Crystal  Symmetry  System  Theory  Remark  Result  measured
NbV3O8  Cm  no spin  DFT (PBEsol)  -  average DOS within approximately ±0.4 eV of the Fermi level 0.396 states/eV per atom; energy relative to the ferromagnetically initialized configuration 10.33 meV per V atom  -
Cu5Na3O4  Cm  -  MACE-MPA-0 (machine-learned potential)  without LO-TO splitting  top zone-centre optical mode 629 1/cm  -
AlInAu3La  P2/m  -  r2SCAN meta-GGA  -  average DOS within approximately ±0.2 eV of the Fermi level 0.426 states/eV per atom  -
AlGa2In2As5  Imm2  biaxial ε∥ = +3.6%, (001) plane  PET-MAD-S 1.6 (machine-learned potential)  -  ΔE vs. the undeformed cell 17.25 meV atom⁻¹; mean in-plane stress (negative in compression) 3.023 GPa  -
In2GaAlSe6  Cm  -  MACE-MPA-0 (machine-learned potential)  without LO-TO splitting  top zone-centre optical mode 250 1/cm  -
antiperovskite AlTi3N  -  uniaxially strained by +1.5% along [110]  MACE-MPA-0+D3(BJ) (machine-learned potential)  -  ΔE vs. the undeformed cell 2.332 meV atom⁻¹; σ (uniaxial, tension positive) 3.594 GPa  -
platinum (Pt)  Fm-3m  under an applied pressure of 1.5 GPa  MACE-MPA-0 (machine-learned potential)  -  atomic volume 15.6 Å^3/atom  Pt (Fm-3m) at ambient pressure: volume 15.08 Å³/atom (diffraction)
Ag2NiMn  P4/mmm  -  DFT (PBE)  -  total magnetic moment per atom 1.10 Bohr magnetons per atom  -
w-BN  P63mc  -  SevenNet-0 (machine-learned potential)  without LO-TO splitting  top zone-centre optical mode 1375 1/cm  BN (hexagonal, AA' stacking, P63/mmc): highest zone-centre phonon 1366 cm⁻¹ (Raman spectroscopy)
indium(I) bromide (InBr)  Cmcm  -  r2SCAN+rVV10  -  atomic volume 31.3 Å^3/atom  volume 32.67 Å³/atom (diffraction)
bcc gold  -  -  DFT (PBE)  -  density of states at the Fermi energy 0.301 states/eV per atom; average vF 13.70 10⁵ m/s; elastic constant C11 130.7 GPa; elastic constant C12 140.4 GPa; elastic constant C44 55.25 GPa  -
WSTe  -  2D form, in-plane εxx = εyy = +1%  r2SCAN meta-GGA  -  calculated E_gap 1.07 eV  -